Computed values

formula & space group & system & theory & mean atomic volume [Å3/atom] & experiment \\
\hline
SrSc2ZrO6 & No. 164 & - & PET-OMAD-S (machine-learned potential) & 13.4 & - \\
zirconium molybdate & No. 31 & - & r²SCAN & 18.1 & volume 17.87 Å³/atom (diffraction) \\
TiVRu2 & No. 123 & - & r²SCAN & 13.9 & - \\
MgSiO3 & R32 & - & rigid-ion Morse (force field) & 9.1 & MgSiO3 (Pbca): volume 10.39 Å³/atom (diffraction) \\
Ti4ZrN4 & No. 87 & under biaxial strain of -3% in the (001) plane & HSE06 & 10.5 & - \\
Ag4TeSe & P4mm & - & SCAN+rVV10 & 25.1 & - \\
TaRuAl & No. 107 & - & r²SCAN & 15.2 & - \\
LiLaTe2 & No. 166 & - & SCAN+rVV10 & 31.5 & - \\